First-principles data

Formula & Symmetry & Case & lab value & Theory & Remark & Total magnetic moment per atom [Bohr magnetons per atom] \\
\hline
CrTe2 & Pnnm & -0.5% biaxial strain in the (001) plane & unstrained CrTe2 (P-3m1): saturation moment per atom = 0.5667 μB & OFR2 & not the ground state & 0.00 \\